[PBEsol] monoclinic Mo3CrN4 in P2/m, #10 (remark: doubtful): atomic volume = 9.4 Å3/atom
[PBEsol] tetragonal Mn6ZnGaC2 in P4/mmm, #123: atomic volume = 10.8 Å3/atom
[MACE-MPA-0 (machine-learned potential)] monoclinic Cd5ZnO6 in Cm, #8: atomic volume = 15.3 Å3/atom
[PW91] cubic CaBi3 in Pm-3m, #221: atomic volume = 31.5 Å3/atom
[CHGNet 0.3.0 (machine-learned potential)] BaHfO2S in P4/mmm: atomic volume = 18.4 Å3/atom
[rigid-ion Morse (force field)] brookite TiO2 in Pbca, #61: atomic volume = 10.8 Å3/atom [expt.: volume = 10.72 Å³/atom (diffraction)]
[PBE+U] EuNiGe in P21/c: atomic volume = 21.3 Å3/atom
[LDA] NaCl-type LiH: atomic volume = 7.6 Å3/atom [expt.: volume = 8.16 Å³/atom (diffraction)]